First-principles data

compound & space group & system & method & remark & result & expt. \\
\hline
Ag4 Cl3 F1 & P4/mmm, tetragonal & - & HSE06@PBE & - & calculated smallest valence-to-conduction band gap at the same k-point 3.641 eV & - \\
Ba1 Ge2 Mn1 & I4/mmm, tetragonal & - & DFT-PBEsol & - & mass per unit volume 6.083 g/cm^3; mean NN distance 2.714 Å; cell length a 3.830 Å; unit cell dimension c 25.13 Å; avg. NN distance at the Ge site (4 neighbors) 2.576 Å & - \\
delafossite CuInO$_{2}$ & R-3m, rhombohedral & -1% biaxial strain in the (0001) plane & DFT-PBE & - & cell length a 3.314 Å; unit cell dimension c 17.58 Å; mass per unit volume 6.265 g/cm^3; mean NN distance 1.937 Å; shortest In–neighbor distance in the first coordination shell 2.197 Å; longest In bond length in the first coordination shell 2.197 Å & unstrained CuInO2 (delafossite, R-3m): a = 3.292, c = 17.388 Å \\
O5 Ru1 W1 & Amm2, orthorhombic & -0.75% biaxial strain in the (100) plane & DFT-PBEsol & - & volume per atom 12.6 A^3/atom & - \\
Sr2HfZrO6 & P4/mmm & at 5 GPa & DFT-PBEsol & - & electron effective mass 0.48 m_0 & - \\
6H-SiC & P63mc & - & revPBE & - & formation enthalpy -0.23 eV per atom & formation enthalpy = -65.2 kJ/mol (6H, 298 K) \\
Co6 Fe5 Ni1 Pt2 & P4mm, tetragonal & +3% uniaxial strain along [110] & DFT-PBEsol & - & cell length a 2.853 Å; unit cell dimension c 19.99 Å; mass per unit volume 11.04 g/cm^3; mean NN distance 2.410 Å; shortest Co–neighbor distance in the first coordination shell 2.361 Å; longest Co bond length in the first coordination shell 2.853 Å & - \\
rhombohedral Bi & - & -0.5% biaxial strain in the (0001) plane & DFT (r2SCAN) & - & volume per atom 36.6 A^3/atom & unstrained Bi (R-3m): volume = 35.38 Å³/atom (diffraction) \\
2H-Ag & - & started as hcp & DFT-PBEsol & doubtful & average Fermi velocity 12.89 10⁵ m/s & - \\
Bi3 Sb1 Te6 & R-3m, rhombohedral & - & MACE-MPA-0+D3(BJ) (machine-learned potential) & without LO-TO splitting & highest phonon wavenumber at q = 0 (without LO–TO splitting) 163 cm⁻¹ & - \\
Ag2 In1 Sn1 & Cmmm, orthorhombic & - & DFT (r2SCAN) & doubtful & D(E) averaged from about 0.2 eV below to about 0.2 eV above E$_{F}$ 0.279 states/eV per atom & - \\
Ge5 Si1 & Imm2, orthorhombic & -3% uniaxial strain along [100], other dimensions held & DFT (r2SCAN) & - & calculated smallest valence-to-conduction band gap at the same k-point 0.919 eV & - \\